formula, space group, system, theory, longitudinal speed of sound in a polycrystal [km/s], transverse speed of sound in a polycrystal [km/s], elastic Debye temperature [K], measured
cubic LaYCuZn, F-43m, -, PET-OMat-S (machine-learned potential), 3.708, 1.898, 220.0, -
tetragonal Ca3MgCdAl, I4/mmm, -, GGA-PBEsol, 4.592, 2.675, 294.6, -
cubic Ca3AlO, Pm-3m, -, SevenNet-0 (machine-learned potential), 6.543, 3.655, 427.7, -
orthorhombic In3AlSb3As, Pmm2, -, MACE-MPA-0 (machine-learned potential), 3.664, 1.924, 200.7, -
orthorhombic Sr2NiSi3, Pmm2, -, GGA-PBEsol, 5.679, 3.361, 398.2, -
cubic BaSrSn, F-43m, -, PET-MAD-S 1.6+D3(BJ) (machine-learned potential), 3.065, 1.764, 163.2, -
cubic Cs2VMnF6, Fm-3m, -, SevenNet-0 (machine-learned potential), 4.327, 2.322, 301.7, -
orthorhombic TiVTaC3, Imm2, -, GGA-PBEsol, 8.244, 4.975, 762.5, -
cubic TiIr7, Fm-3m, -, SevenNet-l3i5 (machine-learned potential), 5.071, 2.525, 346.6, -
cubic CaLaPdCu, F-43m, -, MACE-MPA-0 (machine-learned potential), 3.538, 1.756, 203.9, -
Ti4CoCuAl4, Amm2, -, GGA-PBEsol, 6.801, 3.767, 512.3, -
monoclinic Fe3Ni2, C2/m, -, r²SCAN, 5.646, 2.658, 396.5, -
cubic Be4Te3O, P-43m, -, MACE-MPA-0 (machine-learned potential), 5.117, 2.586, 332.2, -
monoclinic Fe5Rh, C2/m, -, GGA-PBEsol, 5.867, 3.148, 461.1, -
monoclinic Zn3Pt6CoNi2, C2/m, -, r²SCAN, 4.548, 2.298, 320.7, -
rhombohedral PdPt2Te6, R-3, -, GGA-PBEsol, 3.468, 1.934, 221.8, -
Heusler ZrCu2In, -, at 2 gigapascals, PET-OMAD-S (machine-learned potential), 4.707, 2.375, 316.7, -
orthorhombic Ti3VSi2, Cmmm, -, GGA-PBEsol, 7.151, 3.812, 522.5, -
cubic InZrCu4, F-43m, -, MACE-MPA-0 (machine-learned potential), 4.512, 2.234, 304.4, -
orthorhombic Zr7TiN4, Imm2, -, GGA-PBEsol, 6.742, 3.607, 483.4, -
cubic LuZr3N4, Pm-3m, -, PET-OMAD-S (machine-learned potential), 6.934, 4.133, 595.9, -
Ga4Te5S, Cm, -, GGA-PBEsol, 2.736, 1.594, 166.4, -
monoclinic Nb6Pt3CuNi2, C2/m, -, GGA-PBEsol, 5.309, 2.688, 363.9, -
orthorhombic TaMoSi, Cmcm, -, GGA-PBEsol, 5.764, 2.984, 399.6, -
Mg4ZnCd3Al4, P-43m, -, PET-OMAD-S (machine-learned potential), 4.412, 2.181, 262.5, -
cubic Nb2TiMo, F-43m, -, PET-OMAD-S (machine-learned potential), 4.758, 1.755, 233.2, "Nb2TiMo (alloy, Im-3m): Debye temperature = 322 K (calorimetric, T^3 term of low-temperature heat capacity)"
cubic MgTaRuIr, F-43m, -, r²SCAN, 5.478, 3.103, 415.0, -
Ba2InBiO6, Fm-3m, -, GGA-PBEsol, 5.433, 3.118, 417.4, -
rhombohedral LaFeCo2, R-3m, -, GGA-PBEsol, 4.575, 2.334, 303.3, -
BeZn2CdS4, P-42m, -, GGA-PBEsol, 5.413, 2.817, 351.4, -
cubic SrYAl4, F-43m, -, PET-OMAD-S (machine-learned potential), 5.645, 3.407, 405.4, -
monoclinic TaCrIr10, C2/m, -, GGA-PBEsol, 5.585, 3.267, 446.8, -